{"compound": "MgLaPd2Ge", "space_group": "I-4m2", "method": "LDA", "ΔHf [eV per atom]": -0.7}
{"compound": "Ca3LaFe4C4", "space_group": "I4mm, No. 107", "method": "HSE06", "calculated Eg [eV]": 0.0}
{"compound": "NiSe2", "space_group": "P-3m1", "method": "r²SCAN+D3(BJ)", "V/N [A^3/atom]": 18, "expt.": "NiSe2 (Pa-3): volume = 17.65 Å³/atom (diffraction)"}
{"compound": "L12 Ag3In", "system": "under +1.8% shear between [110] and [001]", "method": "rMGGAC", "N(E) within ~0.2 eV of EF [states/eV per atom]": 0.287, "mean carrier speed at the Fermi energy [10⁵ m/s]": 12.61}
{"compound": "InScAl2Sb4", "space_group": "I-4, No. 82", "method": "HSE06", "electron band mass [mₑ]": 0.35}
{"compound": "Li2TlI3", "space_group": "P-4m2, No. 115", "system": "4 GPa", "method": "AM05", "remark": "without LO-TO splitting", "top zone-centre optical mode [1/cm]": 424}
{"compound": "Zr2VMo3N6", "space_group": "P312", "method": "HSE06", "N(E) within ~0.4 eV of EF [states/eV per atom]": 0.250}
{"compound": "CaPb2Br6", "space_group": "C2/m, No. 12", "method": "r²SCAN+rVV10", "V/N [A^3/atom]": 33}
{"compound": "NbCo2Si2", "space_group": "I4/mmm, No. 139", "method": "rMS-RPBEl", "N(E) within ~0.4 eV of EF [states/eV per atom]": 0.495}
{"compound": "Na3Ir3Se5S", "space_group": "Cm, No. 8", "method": "PBEsol", "remark": "doubtful", "electron band mass [mₑ]": 0.28}
{"compound": "Ba2CrSbO6", "space_group": "Fm-3m, No. 225", "method": "r²SCAN", "Hill-averaged shear modulus GH [GPa]": 110.8, "VRH Young's modulus [GPa]": 270.8, "largest atomic spin magnetic moment [μB]": 2.579, "Poisson's ratio νH in the Hill approximation": 0.222, "aggregate compressional wave velocity VP [km/s]": 6.702, "polycrystalline transverse sound velocity [km/s]": 4.008}
{"compound": "InGa3Al3N7", "space_group": "R3m, No. 160", "method": "PBEsol", "hole eff. mass (directional harmonic avg.) [mₑ]": 0.620, "Hill-averaged shear modulus GH [GPa]": 96.25, "VRH Young's modulus [GPa]": 245.6, "elastic tensor component C11 [GPa]": 338.1, "elastic tensor component C12 [GPa]": 112.4}
{"compound": "La6Tl3In", "space_group": "Pmm2, No. 25", "method": "HSE06", "V/N [A^3/atom]": 33}
{"compound": "MnFe2Al3", "space_group": "P4/mmm, No. 123", "method": "PBEsol", "net spin moment [μ_B/atom]": 0.5}
{"compound": "MnCoSe2", "space_group": "P-4m2", "method": "SCAN+rVV10", "N(E) within ~0.2 eV of EF [states/eV per atom]": 0.680, "mean carrier speed at the Fermi energy [10⁵ m/s]": 2.451, "spin polarization ratio near the Fermi energy [%]": -9.37, "largest atomic spin magnetic moment [μB]": 4.201}
{"compound": "SnBiTe3", "space_group": "R-3", "method": "DD-r²SCANH", "calculated minimum direct energy gap [eV]": 0.669}
{"compound": "ScTiInAl", "space_group": "I4/mmm, No. 139", "system": "constrained to the ZrScInAl lattice", "method": "r²SCAN", "net spin moment [μ_B/atom]": 0.5}
{"compound": "ordered Ba2Zn0.5Cd0.5", "space_group": "Cmmm, No. 65", "system": "(001) in-plane biaxial strain of -3%", "method": "r²SCAN", "wavenumber of the lowest-lying optical phonon at the Brillouin zone centre (negative if imaginary) [1/cm]": 34.71}
{"compound": "In2GaBBi2Sb2", "space_group": "Pmm2", "method": "r²SCAN", "crystallographic density Dx [g/cm³]": 6.629, "average nearest-neighbor distance [Å]": 2.572, "a-axis lattice constant [Å]": 4.404, "b lattice parameter [Å]": 8.674, "c-axis lattice parameter [Å]": 6.372, "mean distance between the Bi site and its first-shell neighbors [Å]": 2.710}
{"compound": "TaW4N5", "space_group": "Amm2, No. 38", "method": "MACE-MPA-0 (machine-learned potential)", "bulk modulus B [GPa]": 478}
{"compound": "Sb2Te2O7", "space_group": "C2/m, No. 12", "method": "MACE-MPA-0 (machine-learned potential)", "wavenumber of the lowest-lying optical phonon at the Brillouin zone centre (negative if imaginary) [1/cm]": -71.55}
{"compound": "wurtzite GaP", "space_group": "P63mc", "method": "r²SCAN50", "calculated minimum direct energy gap [eV]": 4.497, "expt.": "GaP (P63mc): band gap = 2.19 eV (nanostructure, film, 10 K, photoluminescence excitation)"}
{"compound": "Ba2SrCl6", "space_group": "P-62m", "system": "+4.5% shear strain between [1-100] and [0001]", "method": "r²SCAN+D3(BJ)-ATM", "remark": "without LO-TO splitting", "top zone-centre optical mode [1/cm]": 234}
{"compound": "ordered Hf0.5Ti0.5Si", "space_group": "Pmn21, No. 31", "method": "LAK", "N(E) within ~0.2 eV of EF [states/eV per atom]": 0.236}
{"compound": "Cr3Si (trichromium silicide)", "space_group": "Pm-3n, No. 223", "system": "(001) in-plane biaxial strain of -2.4%", "method": "PET-OMat-S (machine-learned potential)", "V/N [A^3/atom]": 11, "expt.": "unstrained Cr3Si (Pm-3n): volume = 11.81 Å³/atom (diffraction)"}
{"compound": "LaNiAl4Ge2", "space_group": "R-3m, No. 166", "method": "PBEsol", "remark": "without LO-TO splitting", "top zone-centre optical mode [1/cm]": 329}
{"compound": "ordered BeS0.8Te0.2", "space_group": "I-4m2, No. 119", "method": "HSE06", "calculated Eg [eV]": 2.2}
{"compound": "WIr2Ni", "space_group": "P4/mmm", "method": "HSE06", "calculated Eg [eV]": 0.0}
{"compound": "ordered ZnIn1.5Ga0.5O4", "space_group": "R-3m, No. 166", "method": "PBEsol", "bulk modulus B [GPa]": 155}
{"compound": "BaSr2Tl3S3Cl3", "space_group": "Cm, No. 8", "system": "(001) in-plane biaxial strain of +2%", "method": "r²SCAN", "calculated minimum direct energy gap [eV]": 2.928}
{"compound": "TaAu3", "space_group": "P-6m2", "method": "PBEsol", "N(E) within ~0.2 eV of EF [states/eV per atom]": 0.445, "mean carrier speed at the Fermi energy [10⁵ m/s]": 6.237, "direction-averaged Drude plasma frequency [eV]": 5.639, "ωp (basal plane) [eV]": 6.041, "ωp ∥ c [eV]": 4.735, "ρ0λ averaged over transport directions [10⁻¹⁶ Ω m²]": 11.23}
{"compound": "Mg3ZrSc2Pd6", "space_group": "Immm, No. 71", "method": "r²SCAN", "V/N [A^3/atom]": 17}